Computed values

Pt5Pd4 in I4/mmm by LDA → DOS near EF (about ±0.4 eV) 1.606 states/eV per atom
Mo3W2Ta4 in P-3m1 by r2SCAN+SOC → DOS near EF (about ±0.4 eV) 0.597 states/eV per atom
Al2Ru3Ti in P4/mmm, neutral Al on the Ru site (next to 8 Al), 24-atom cell, from the pure elements by GGA-PBEsol → defect formation enthalpy ΔHf 0.13 eV
Cr7Mo6 in R-3m by SevenNet-0 (machine-learned potential) → mean atomic volume 13.7 Å³ per atom
(11-20)-oriented Y2TeS surface in R3m, 7.9 Å film by WC (remark: doubtful: it includes the strain energy of another functional's geometry) → surface energy 1.07 J/m²
(110)-oriented B2 IrSc surface in Pm-3m, 11.3 Å film by GGA-PBEsol → surface energy 2.02 J/m²
SnSr2O4 in Cmce, As substituting for O (4-fold site), 1 in 16 by vdW-DF-C09 → computed largest Eg near the Fermi energy 0.854 eV, computed energy of the lowest unoccupied state relative to the highest occupied state 0.000 eV [experiment: undoped SnSr2O4 (Cmce): optical gap 4.6 eV (roughly, at an unstated temperature, by optical absorption)]
CdHg2Zn5S8 in P3m1, Se substituting for S (site 5 of 8), 1 in 24 by MACE-MPA-0 (machine-learned potential) → energy of substitution 0.09 eV
Al3CuZr3Si2 in P31m by HSEsol → DOS near EF (about ±0.4 eV) 0.263 states/eV per atom
Nb2LiNaSe4 in P-3m1 by GGA-PBEsol → lowest optical phonon frequency at Γ (imaginary shown as negative) 43.93 cm⁻¹
FeIr2Zn in P4/mmm, Mn substituting for Ir, 1 in 16 by PBEsol+DMFT → largest persistent d-electron local moment in the paramagnet 3.148 Bohr magnetons, largest unscreened (instantaneous) d-shell local moment 3.398 Bohr magnetons
La2Ni4AgGe3 in C222, As substituting for Ge (4-fold site), 1 in 9 by r²SCAN → lattice constant a 5.986 Å, b lattice parameter 6.009 Å, c 9.695 Å, average bond length at the dopant site (4 nearest neighbors) 2.463 Å, volume change per atom -0.070 %
Ti2Hf2CN3 in P4/mmm, S substituting for C, 1 in 4 by r²SCAN → lattice constant a 4.446 Å, c 4.500 Å, average bond length at the dopant site (6 nearest neighbors) 2.421 Å, volume change per atom 3.026 %
OsHfP in P31m by SCAN+rVV10 → DOS near EF (about ±0.4 eV) 0.424 states/eV per atom
SnHgAg2S4 in Pmn21, Se substituting for S (site 2 of 3), 1 in 16 by PBEsol+D3(BJ) → computed energy of the lowest unoccupied state relative to the highest occupied state 0.065 eV
Pd5PtLa2 in Pbam, neutral La-site vacancy, 32-atom cell by GGA-PBEsol → DOS near EF (about ±0.4 eV) 0.637 states/eV per atom
CsK2PdF5 in P4/mbm, neutral Cs-on-K antisite, 36-atom cell by HSE → computed largest Eg near the Fermi energy 4.692 eV, computed energy of the lowest unoccupied state relative to the highest occupied state 4.692 eV
Cu3Na2FrP2 in R-3m, Rb substituting for Fr, 1 in 4 by r²SCAN → computed largest Eg near the Fermi energy 0.587 eV, computed energy of the lowest unoccupied state relative to the highest occupied state 0.587 eV
(110)-oriented Rh8Cr surface in I4/mmm, 11.3 Å film by r²SCAN → DOS near EF (about ±0.2 eV) 1.177 states/eV per atom
GeSe2 in I-42d, Pd substituting for Ge, 1 in 16 by r²SCAN → total magnetization of the cell 2 Bohr magnetons, max. atomic spin moment ms 0.472 Bohr magnetons
Cu2BaO2 in I41/amd, Na substituting for Ba, 1 in 6 by r²SCAN → lattice constant a 5.749 Å, c 9.755 Å, average bond length at the dopant site (6 nearest neighbors) 2.740 Å, volume change per atom -2.111 %
NbRbI6 in R-3 by GGA-PBEsol (remark: doubtful) → average electron effective mass 1.09 m_e
HfMgAs2 in R3m, Se substituting for As (site 1 of 2), 1 in 32 by r²SCAN → energy of substitution -0.80 eV
W2Nb2S5Te3 in Pm, vanadium substituting for Nb (4-fold site), 1 in 4 by rVV10 → DOS near EF (about ±0.4 eV) 0.394 states/eV per atom, spin polarisation in the vicinity of the Fermi level -9.16 %, total magnetization of the cell 2.213 Bohr magnetons, max. atomic spin moment ms 1.160 Bohr magnetons